How well do first-principles methods describe C5H6F6O2 (P1)?

Volume
- calculated, r2SCAN+rVV10: 9.03 Å³/atom
- expt.: 10.01 Å³/atom (283 K, diffraction)
- expt.: 9.79 Å³/atom (173 K, diffraction)
- expt.: 9.93 Å³/atom (283 K, diffraction)